DFT results

| crystal | symmetry | case | theory | remark | result | observed |
|---|---|---|---|---|---|---|
| orthorhombic ordered Zr₀.₇₅Hf₀.₂₅O₂ | Amm2 | +0.75% equibiaxial strain in (001) | DFT (PBEsol) | - | computed band gap Eg 3.91 eV | - |
| orthorhombic NiGe | Pnma | +1.12% shear strain between [100] and [010] | DFT (PBEsol) | - | density of states N(E) averaged over approximately EF ± 0.2 eV 0.276 states/eV per atom; strain energy 0.630 meV/atom; shear stress τ 1.353 GPa | - |
| Cu2InAlS4 | P-3m1 | - | r2SCANh | - | computed direct band gap 2.242 eV | - |
| monoclinic IrPt₃Al₄ | Pm | - | DFT (PBEsol) | - | calculated density 12.29 g cm⁻³; average nearest-neighbor distance ⟨dNN⟩ 2.524 Å; unit-cell edge length a 5.350 Å; length of lattice vector b 4.136 Å; unit-cell parameter c 5.408 Å; angle β between the conventional lattice vectors a and c 90.07 ° | - |
| rhombohedral Ag₂Cu₂Al | R3m | +0.8% equibiaxial strain in (0001) | EAM (force field) | - | mean atomic volume 15.3 A^3/atom | - |
| hexagonal Sn₃Sb₄ | P6₃/m | - | PBE+D3(BJ) | - | enthalpy of formation 0.11 eV atom⁻¹ | - |
| hexagonal Li₂Ag | P6/mmm | with the lattice vectors of Li₂Pt | WC | - | density of states N(E) averaged over approximately EF ± 0.2 eV 0.321 states/eV per atom; average Fermi velocity 7.724 10⁵ m/s; Drude ħω_p (rms average over x, y and z) 6.973 eV; basal-plane Drude plasma energy ħω_p 6.992 eV; c-axis Drude plasma frequency 6.936 eV; product of resistivity and electron mean free path, averaged over directions 9.031 10⁻¹⁶ Ω m² | - |
| ZrNCl | - | sheet, -2.4% biaxial strain in its plane | DFT (PBEsol) | without LO-TO splitting | highest phonon wavenumber at q = 0 (without LO–TO splitting) 704 cm⁻¹ | - |
| orthorhombic Pb₂BiNbO₆ | Amm2 | - | DFT (PBE) | doubtful: the k-points may have missed a band edge, or a crossing of bands | hole eff. mass (directional harmonic avg.) 0.913 m_0 | - |
| rhombohedral ordered Hf₀.₅Zr₀.₅ | R3̄m | - | DFT (r2SCAN) | - | compression modulus 97 GPa | - |
| orthorhombic Ta₂O₅ | Pmm2 | +1% equibiaxial strain in (001) | PET-OMat-S (machine-learned potential) | - | strain energy 2.831 meV/atom; mean in-plane stress (negative in compression) 3.768 GPa | - |
| trigonal CdZn₅O₆ | P31m | with the lattice vectors of MgZn₅O₆ | DFT (PBE) | - | average nearest-neighbor distance ⟨dNN⟩ 1.979 Å; average distance from the Cd site to its 4 nearest neighbors 2.185 Å | - |
| trigonal In₂O₃ | P3₁21 | +1% equibiaxial strain in (112̄0) | DFT (PBEsol) | doubtful: the gap is so narrow that the bands may be inverted | hole eff. mass (directional harmonic avg.) 2.005 m_0 | - |
| trigonal NbSn₂S₆ | P3̄m1 | at 6 GPa | rVV10 | - | unit-cell edge length a 3.560 Å; unit-cell parameter c 16.39 Å; calculated density 4.825 g cm⁻³; average nearest-neighbor distance ⟨dNN⟩ 2.545 Å; minimum first-shell distance around Nb 2.520 Å; longest center-to-vertex distance in the Nb coordination polyhedron 2.520 Å | - |
| rhombohedral Ca₃WO₆ | R3̄ | - | rSCAN | - | computed band gap Eg 3.76 eV | Ca3WO6 (P21/c): band gap = 3.6 eV (powder, diffuse reflectance) |
| orthorhombic ordered SrHf₀.₅Zr₀.₅O₃ | Amm2 | - | DFT (PBE) | - | mean atomic volume 14.4 A^3/atom | - |